calomel (HgCl) by B3LYP → calculated smallest direct gap 4.53 eV
FeGeO6H6 [P1, no. 1] by revTPSS → calculated smallest direct gap 0.85 eV
Li2ZnSnSe4 [Pc] by HSE06 → calculated smallest direct gap 2.62 eV [experiment: band gap 2.0 eV (powder, diffuse reflectance)]
rocksalt BaO [Fm-3m, no. 225], on the r2SCAN structure by CAM-B3LYP → calculated smallest direct gap 6.45 eV [experiment: smallest direct gap 3.98 eV (NaCl type, single crystal, 2 K, direct gap at X point)]
Ga2Na2GeS6 [Fdd2, no. 43] by HSE06 → calculated smallest direct gap 3.88 eV [experiment: band gap 3.1 eV (orthorhombic)]
delafossite CuLaO2 by vdW-DF3-opt2 → calculated smallest direct gap 2.52 eV
ilmenite (TiFeO3), on the r2SCAN+U structure by HISS → calculated smallest direct gap 3.69 eV
GaDy4SbS9 [Aea2, no. 41], on the r2SCAN structure by HISS (remark: 4f levels left out) → calculated smallest direct gap 3.59 eV [experiment: band gap 2.58 eV (orthorhombic)]